Calculated properties

Within PET-OMAD-S (machine-learned potential), YPt4CuGa2 (space group P4/mmm) (remark: without LO-TO splitting) is found to have a highest Γ-point phonon frequency of 227 cm^-1. Mg6TiO8 (space group Fm-3m) (+0.75% uniaxial strain along [001]) was studied in HSE06 (remark: without LO-TO splitting), where its highest Γ-point phonon frequency equals 684 cm^-1. Within PBEsol, ZnY (space group Pm-3m) (in the MgY lattice) (remark: without LO-TO splitting) is found to have a highest Γ-point phonon frequency of 97 cm^-1. Within WC, Nb2Pd (space group I4/mcm) (-2.4% biaxial strain parallel to (001)) (remark: without LO-TO splitting) is found to have a highest Γ-point phonon frequency of 294 cm^-1. Ca2SrI6 (space group P-62m) was studied in HSE06 (remark: without LO-TO splitting), where its highest Γ-point phonon frequency equals 143 cm^-1. TaIrSi (space group F-43m) was studied in WC (remark: without LO-TO splitting), where its highest Γ-point phonon frequency equals 285 cm^-1. Within PBEsol, LiCa2SbO (space group P4/mmm) (remark: without LO-TO splitting) is found to have a highest Γ-point phonon frequency of 317 cm^-1. Within WC, GaAlBAs3 (space group P3m1) (remark: without LO-TO splitting) is found to have a highest Γ-point phonon frequency of 625 cm^-1. Within optB88-vdW, InGaI6 (space group C2) (remark: without LO-TO splitting) is found to have a highest Γ-point phonon frequency of 161 cm^-1. Within PET-OMAD-S (machine-learned potential), NbPt2 (space group Immm) ([100], [001] shear strain component = +3%) (remark: without LO-TO splitting) is found to have a highest Γ-point phonon frequency of 198 cm^-1. Within CHGNet 0.3.0 (machine-learned potential), In4AlPAs4 (space group Imm2) (remark: without LO-TO splitting) is found to have a highest Γ-point phonon frequency of 266 cm^-1. Within r2SCAN, NbMoPd (space group P4/nmm) (-1% biaxial strain parallel to (001)) (remark: without LO-TO splitting) is found to have a highest Γ-point phonon frequency of 272 cm^-1. VCu3 (space group Pm-3m) was studied in rVV10 (remark: without LO-TO splitting), where its highest Γ-point phonon frequency equals 247 cm^-1. Within PBEsol, In2O3 (space group C2/m) (uniaxial ε_[100] = +3%, ε⊥ = 0) (remark: without LO-TO splitting) is found to have a highest Γ-point phonon frequency of 579 cm^-1. Experimentally, In2O3 (Ia-3) has a highest zone-centre phonon of 636 cm⁻¹ (at 10 K, by Raman spectroscopy, on a single crystal). Within r2SCAN, LiZn2GaMg (space group I-4m2) (remark: without LO-TO splitting) is found to have a highest Γ-point phonon frequency of 267 cm^-1. Zr2RuSi2 (space group Immm) was studied in r2SCAN (remark: without LO-TO splitting), where its highest Γ-point phonon frequency equals 432 cm^-1. Within SevenNet-l3i5 (machine-learned potential), BN (space group F-43m) ([110], [001] shear strain component = +0.75%) (remark: without LO-TO splitting) is found to have a highest Γ-point phonon frequency of 810 cm^-1. Experiment gives unstrained BN (zinc blende (cubic), F-43m) a highest zone-centre phonon of 1056 cm⁻¹ (Raman scattering). BaRuAs (space group P4/nmm) was studied in r2SCAN (remark: without LO-TO splitting), where its highest Γ-point phonon frequency equals 266 cm^-1. Within PBEsol, Hg2SeTe (space group P3m1) (+2.25% uniaxial strain parallel to [1-100]) (remark: without LO-TO splitting) is found to have a highest Γ-point phonon frequency of 165 cm^-1. Within PBEsol, YLi4Ag (space group F-43m) (remark: without LO-TO splitting) is found to have a highest Γ-point phonon frequency of 540 cm^-1. Within PBEsol, MgB2GeN4 (space group I-42m) (remark: without LO-TO splitting) is found to have a highest Γ-point phonon frequency of 924 cm^-1. Ta2VSi2Ge (space group Cmmm) was studied in PBEsol (remark: without LO-TO splitting), where its highest Γ-point phonon frequency equals 418 cm^-1. Within Stillinger-Weber (force field), HgZn5S3Se3 (space group P3m1) (remark: without LO-TO splitting) is found to have a highest Γ-point phonon frequency of 452 cm^-1. Within PBEsol, Pt3Ge (space group Pm-3m) (in the Ni3Ge lattice) (remark: without LO-TO splitting) is found to have a highest Γ-point phonon frequency of 360 cm^-1. Within r2SCAN, SrMgZnGa2 (space group I-4m2) (2 GPa) (remark: without LO-TO splitting) is found to have a highest Γ-point phonon frequency of 260 cm^-1. LaCdSi (space group P63/mmc) was studied in HSE06 (remark: without LO-TO splitting), where its highest Γ-point phonon frequency equals 306 cm^-1. Within MACE-MPA-0 (machine-learned potential), CrPbS2 (space group R-3m) (remark: without LO-TO splitting) is found to have a highest Γ-point phonon frequency of 299 cm^-1. Within MACE-MPA-0 (machine-learned potential), Sc2InGaO6 (space group P-3m1) (-2% uniaxial strain parallel to [0001]) (remark: without LO-TO splitting) is found to have a highest Γ-point phonon frequency of 594 cm^-1. Within PBEsol, Sc2TiSnO7 (space group Cm) (remark: without LO-TO splitting) is found to have a highest Γ-point phonon frequency of 925 cm^-1. Within PBEsol, MgLa3Y2 (space group P4/mmm) (remark: without LO-TO splitting) is found to have a highest Γ-point phonon frequency of 198 cm^-1. Y2C3N6 (space group C2/m) was studied in PBEsol (remark: without LO-TO splitting), where its highest Γ-point phonon frequency equals 2081 cm^-1. Within PBEsol, TaWV2C4 (space group P3m1) (remark: without LO-TO splitting) is found to have a highest Γ-point phonon frequency of 734 cm^-1.